compound & symmetry & system & theory & remark & result & experimental value \\
\hline
BaPoTeO$_6$ & P-6c2, No. 188 & - & a fit to the RPA's screening (on r²SCAN's bands) & - & inverse screening length 1.30 Å⁻¹ & - \\
Ag$_2$BaZrS$_4$ & I-42m, No. 121 & - & r²SCAN+rVV10 & - & D$_{calc}$ 4.80 g cm⁻³; energy relative to competing phases 89 meV per atom; cohesive energy per atom 4.66 eV per atom & - \\
Li$_3$Ni$_2$TaO$_6$ & Fddd, No. 70 & - & r²SCAN+U & - & total magnetic moment per atom 0.00 μB/atom & - \\
WBO$_4$ & I4$_1$/amd, No. 141 & - & DFT (PBEsol) & - & total magnetic moment per atom 0.00 μB/atom & - \\
CoNiP & F-43m & - & r2SCAN meta-GGA & - & formation enthalpy -0.51 eV per atom & - \\
ScZr2H5 & P3m1 & - & HSE06 hybrid DFT & - & calculated electronic band gap 0.00 eV & - \\
ScRu3B2 & P6/mmm & - & r2SCAN meta-GGA & - & total magnetic moment per atom 0.00 μB/atom & - \\
Cs2Ba2V3F12 & P-3 & - & r²SCAN+U & - & volume 16.0 Å3/atom & - \\
MgV$_2$O$_5$ & Cmcm, No. 63 & - & r²SCAN+U+rVV10 & - & total magnetic moment per atom 0.00 μB/atom & - \\
PbMn$_3$O$_4$ & I-42m, No. 121 & - & r²SCAN+U & the magnetic order is undecided & largest site-resolved magnetic moment 4.02 Bohr magnetons; volume magnetization μ$_{0M}$ 0.00 T; min(E$_{non}$-FM) − E$_{FM}$ -114 meV per magnetic atom & - \\
K2NiF4-type Rb$_2$NiF$_4$ & - & - & r²SCAN+rVV10 & - & D$_{calc}$ 4.54 g cm⁻³; energy relative to competing phases -11 meV per atom; cohesive energy per atom 4.20 eV per atom & - \\
KAg$_2$NbS$_4$ & I-42m, No. 121 & - & r²SCAN+rVV10 & - & D$_{calc}$ 4.09 g cm⁻³; energy relative to competing phases 34 meV per atom; cohesive energy per atom 4.11 eV per atom & - \\
LiCoSO3F3 & P-1 & element: Li & r²SCAN+U & - & hull distance of the fully Li-depleted structure 52 meV per atom & - \\
Sb$_2$O$_3$ & C2/m, No. 12 & - & HSE06 hybrid DFT & - & calculated minimum direct energy gap 4.01 eV & Sb2O3 (orthorhombic, Pccn): optical gap 3.3 eV \\
Bi2Se3 & P-3m1 & - & HSE06+D3 & - & total magnetic moment per atom 0.00 μB/atom & - \\
TiAl3-type NbGa$_3$ & - & - & DFT (PBE) & - & volume 16.1 Å3/atom & volume 15.69 Å³/atom (diffraction) \\
HfGeO4 & I41/a & - & HSE06+D3 & - & volume 10.1 Å3/atom & volume 10.34 Å³/atom (diffraction) \\
CsGeICl$_2$ & Cm, No. 8 & - & HSE06 hybrid DFT & - & formation enthalpy -1.24 eV per atom & - \\
RbLuSe$_2$ & P6$_3$/mmc, No. 194 & - & r2SCAN meta-GGA & - & volume 29.7 Å3/atom & RbLuSe2 (R-3m): volume 29.06 Å³/atom (153 K, diffraction) \\
Tl$_3$SrBr$_5$ & P2$_1$2$_1$2$_1$, No. 19 & - & r²SCAN+rVV10 & - & formation enthalpy -1.45 eV per atom & - \\
Ga$_2$O$_3$ & P2$_1$/m, No. 11 & - & r²SCAN+U & - & D$_{calc}$ 5.61 g cm⁻³ & Ga2O3 (α (corundum), R-3c): density 6.4762 g/cm³ (297 K, X-ray density) \\
Mn$_2$Mo$_3$O$_8$ & R3m, No. 160 & - & r²SCAN+U+rVV10 & - & calculated electronic band gap 1.61 eV & - \\
Ru$_2$VGa & P4/mmm, No. 123 & - & r2SCAN meta-GGA & - & D$_{calc}$ 10.02 g cm⁻³; energy relative to competing phases 65 meV per atom; cohesive energy per atom 5.50 eV per atom; density of states at the Fermi level 0.471 per eV per atom & - \\
YAgGe & P-62m & - & r2SCAN meta-GGA & - & formation enthalpy -0.72 eV per atom & - \\
Ru2SiB2 & I4/mmm & - & r2SCAN meta-GGA & - & formation enthalpy -0.05 eV per atom & - \\
Ni2TeSe & P-6m2 & - & r²SCAN linear response, mean field & - & mean-field T_N from linear-response exchange constants 593 K & - \\
Mg$_2$In$_2$Se$_5$ & Imm2, No. 44 & - & r²SCAN+rVV10 & - & volume 28.1 Å3/atom & - \\
Lu$_6$WO$_{12}$ & R-3, No. 148 & - & DFT (PBE) & - & calculated minimum direct energy gap 2.87 eV & - \\
Ca$_2$Fe$_2$O$_5$ & Ima2, No. 46 & - & r2SCAN meta-GGA & - & D$_{calc}$ 4.07 g cm⁻³; energy relative to competing phases -41 meV per atom; cohesive energy per atom 5.50 eV per atom & Ca2Fe2O5 (Pnma): density 4.01 g/cm³ \\
TlCr(SeO4)2 & P-3 & - & r²SCAN+rVV10 & - & rigidity modulus 26 GPa; Young modulus 62 GPa & - \\
CaRuGe & P4/nmm, No. 129 & - & PBEsol, Reuss's bound at 300 K & - & Reuss-averaged bulk modulus at 300 K (PBEsol) 62 GPa & - \\
Hf7O11N2 & P1 & - & HSE06 hybrid DFT & - & calculated electronic band gap 5.04 eV & - \\